formula & symmetry & case & measured & functional & calculated bandgap energy [eV] \\
\hline
Cs2PoBr6 & Fm-3m & - & - & hybrid DFT (HSE06) & 3.16 \\
YSc$_{3}$O$_{5}$ & Cmcm & - & - & DFT (PBE) & 0.00 \\
ruarsite (RuAsS) & - & - & optical gap = 1.2 eV (arsenopyrite type, 298 K, approximate, diffuse reflectance) & hybrid DFT (HSE06) & 1.74 \\
MgAl$_{2}$S$_{4}$ & I$\bar{4}$2m & treated as non-magnetic & MgAl2S4 (Pnma): band gap = 4.33 eV (single crystal, 13 K, optical absorption) & DFT (r2SCAN) & 3.46 \\